Calculated properties

Experimentally, CdI2 (P63mc) has a smallest direct gap of 3.8 eV (at an unstated temperature, by optical reflectivity, on a single crystal). At the evGW@r2SCAN level, cadmium iodide (R3̄m) shows a computed smallest direct gap of 4.081 eV. According to r2SCAN, C₆H₈O₄ (P1) (at p = 1 GPa) has a hole mass (harmonic mean over directions) of 4.304 m_e. According to PBEsol, Au₆In₂SnSb (Pmm2) has a formation energy of -0.04 eV/atom. At the TPSS level, TiVFeCo (F4̄3m) shows a computed band gap of 0.00 eV.